DFT results

DFT-r2SCAN predicts that HfZrO4 (P21/c) has a theoretical minimum vertical band gap of 4.280 eV. DFT-HSE06 predicts that a sheet of HfSnSe2S2 (-0.8% uniaxial strain in its plane, at right angles to a shortest lattice vector) has a theoretical minimum vertical band gap of 1.090 eV. HSE06@PBE predicts that hexagonal Li3Sb (P63/mmc) (at 3 GPa) has a theoretical minimum vertical band gap of 2.513 eV. Experiment gives Li3Sb (Fm-3m) a smallest direct gap of 3.1 eV (film, optical). GW (G0W0@PBE) gives ε-FeSi (at 6 GPa) (remark: doubtful: the step to a band edge, which was taken from another method's bands, may not hold here) a theoretical minimum vertical band gap of 0.197 eV. In experiments on FeSi (cubic FeSi (B20), P213) at ambient pressure, the smallest direct gap is 0.07 eV (single crystal, 7 K, spectroscopic ellipsometry). DFT-PBE predicts that SrPbHf2O6 (Amm2) has a theoretical minimum vertical band gap of 3.585 eV. DFT-PBEsol predicts that Li5NCl2 (R-3m) (+1.5% uniaxial strain along [1-100]) has a theoretical minimum vertical band gap of 2.051 eV. HSE06@PBE predicts that KNbO3 (Amm2) has a theoretical minimum vertical band gap of 4.631 eV. DFT-HSE06 predicts that Zn4RbAs3 (P4/mmm) (+1.6% uniaxial strain along [110], other dimensions held) has a theoretical minimum vertical band gap of 0.592 eV. In experiments on unstrained Zn4RbAs3 (P4/mmm), the band gap is 0.58 eV (polycrystal, Arrhenius fit of intrinsic resistivity above 595 K). HSE03 gives ZnMgTe2 (P3m1) (+1.6% biaxial strain in the (0001) plane, other dimensions held) a theoretical minimum vertical band gap of 1.925 eV. DFT-PBE gives AlScLa2O6 (P4/mmm) (at 3 GPa) a theoretical minimum vertical band gap of 2.933 eV. DFT-PBEsol predicts that bronze-phase TiO2 (-1% uniaxial strain along [010]) has a theoretical minimum vertical band gap of 3.006 eV. Measurements on unstrained TiO2 (anatase, I41/amd) find a smallest direct gap of 3.5 eV. GFN1-xTB (tight binding) gives GeSi7 (P-43m) a theoretical minimum vertical band gap of 0.232 eV. DFT-r2SCAN predicts that BiTl3F6 (Fm-3m) has a theoretical minimum vertical band gap of 2.981 eV. WC predicts that TiZrSr2O6 (Amm2) has a theoretical minimum vertical band gap of 2.452 eV. DFT (LDA) gives Al4Se3S (P3m1) (-1.5% biaxial strain in the (0001) plane) a theoretical minimum vertical band gap of 2.303 eV. HSE06@PBE predicts that hemimorphite (H2Zn2SiO5) has a theoretical minimum vertical band gap of 5.490 eV.